Calculated properties

Within SOGGA, orthorhombic ZrSc<sub>3</sub> in Pmm2, no. 25 is found to have a calculated band gap E<sub>g</sub> of 0.00 eV.

Within HSE06 hybrid DFT, tetragonal Co<sub>2</sub>Zr<sub>2</sub>Ca in I4/mmm, no. 139 is found to have an electronic density of states near the Fermi level (within about 0.2 eV) of 0.588 states/eV per atom.

Within vdW-DF-cx, γ''-Ni<sub>3</sub>Nb is found to have a volume of 12.1 Å³ per atom. Experimentally, it has a volume of 12.14 Å³/atom (diffraction).

Within r²SCAN+rVV10, RuNaF₆ in R3̄, no. 148 (under biaxial strain of -0.5% in the (0001) plane) is found to have a largest local magnetic moment (spin contribution) of 2.188 μ_B.